Simulation summary

r²SCAN+rVV10 gives CdAg<sub>2</sub>SiTe<sub>2</sub>Se<sub>2</sub> in Fmm2 a volume of 28.1 Å³/atom.
r²SCAN+rVV10 gives Hg8Cd3MoTe12 in P1 a volume of 34.4 Å³/atom.
DFT-r2SCAN predicts that NiTbB<sub>4</sub> in I4/mmm has a volume of 10.0 Å³/atom.
DFT-r2SCAN gives Ag<sub>4</sub>Sc in I4/m a volume of 17.8 Å³/atom. Experimentally, it has a volume of 17.58 Å³/atom (diffraction).
DFT-r2SCAN gives Pd<sub>2</sub>CaO<sub>4</sub> in I4<sub>1</sub>/a a volume of 12.1 Å³/atom.
DFT-r2SCAN predicts that Na<sub>5</sub>SbO<sub>5</sub> in C2/m has a volume of 12.9 Å³/atom.
DFT-r2SCAN gives VTi<sub>7</sub>N<sub>8</sub> in Fm-3m a volume of 9.4 Å³/atom.
r²SCANh gives BeHgSe<sub>2</sub> in I-42d a volume of 22.2 Å³/atom.
r²SCAN0 predicts that Sn<sub>8</sub>Ge<sub>7</sub>TaF<sub>48</sub> in Fmmm has a volume of 18.3 Å³/atom.
r²SCAN+rVV10 gives RbYTe2 in P63/mmc a volume of 36.8 Å³/atom.
DFT-r2SCAN gives Zr3Pt3Sb4 in I-43d a volume of 21.1 Å³/atom.
DFT-PBEsol predicts that RuLuB<sub>2</sub> in Pnma has a volume of 11.6 Å³/atom. Experimentally, it has a volume of 11.93 Å³/atom (diffraction).
r²SCAN+rVV10 gives garnet-type Zn<sub>3</sub>Ca<sub>3</sub>Te<sub>2</sub>O<sub>12</sub> a volume of 12.3 Å³/atom. When Zn3Ca3Te2O12 (Ia-3d) is measured, the volume is 12.60 Å³/atom (diffraction).
DFT-r2SCAN predicts that Sc<sub>3</sub>AsTe<sub>3</sub> in I4<sub>1</sub>32 has a volume of 26.9 Å³/atom.
r²SCAN+rVV10 predicts that CaAs2P in P-1 has a volume of 22.0 Å³/atom.
r²SCAN+U predicts that VCa<sub>2</sub>O<sub>3</sub> in P-3m1 has a volume of 12.3 Å³/atom.
DFT-r2SCAN gives CoKN in P2<sub>1</sub>/c a volume of 18.4 Å³/atom.
DFT-r2SCAN gives Ti<sub>3</sub>Ge in I-4 (treated as non-magnetic) a volume of 16.7 Å³/atom.
revTPSS predicts that Ti<sub>2</sub>CaN<sub>3</sub> in P-3m1 has a volume of 10.8 Å³/atom.
DFT-r2SCAN gives Ta5Mo2 in C2/m a volume of 17.3 Å³/atom.
DFT-HSE06 gives Bi<sub>2</sub>SrTe<sub>4</sub> in R-3m a volume of 36.5 Å³/atom.
r²SCAN+rVV10 gives Sr<sub>2</sub>NaIO<sub>6</sub> in P2<sub>1</sub>/c a volume of 13.3 Å³/atom.
r²SCAN+rVV10 gives Bi<sub>4</sub>Au<sub>2</sub>K in P4<sub>2</sub>/mnm a volume of 29.0 Å³/atom.
r²SCAN+rVV10 predicts that C<sub>6</sub>N<sub>4</sub>S<sub>2</sub>Cl<sub>2</sub> in P2<sub>1</sub>/c has a volume of 14.9 Å³/atom. When it is measured, the volume is 15.53 Å³/atom (293 K, diffraction).
r²SCANh predicts that Ta<sub>16</sub>MnBa<sub>7</sub>O<sub>48</sub> in P-31m has a volume of 15.2 Å³/atom.
DFT-r2SCAN gives wurtsalt ZrZnN<sub>2</sub> in P3m1 a volume of 12.3 Å³/atom.
DFT-r2SCAN gives CaCu5-type Cu<sub>5</sub>Y a volume of 14.5 Å³/atom. When it is measured, the volume is 14.81 Å³/atom (diffraction).
DFT-r2SCAN gives V<sub>3</sub>ZrC in Pnma a volume of 13.0 Å³/atom.
DFT-HSE06 predicts that FeZnGe<sub>2</sub>O<sub>6</sub> in C2/c has a volume of 11.6 Å³/atom.
DFT-r2SCAN gives Co<sub>2</sub>CaB<sub>6</sub> in Immm a volume of 8.8 Å³/atom.
DFT-r2SCAN gives HfBa<sub>2</sub>Li<sub>2</sub>S<sub>5</sub> in C2/m a volume of 23.4 Å³/atom.
r²SCAN+U gives calcite-type MnCO3 a volume of 10.3 Å³/atom. As measured, MnCO3 (R-3c) has a volume of 10.29 Å³/atom (295 K, diffraction).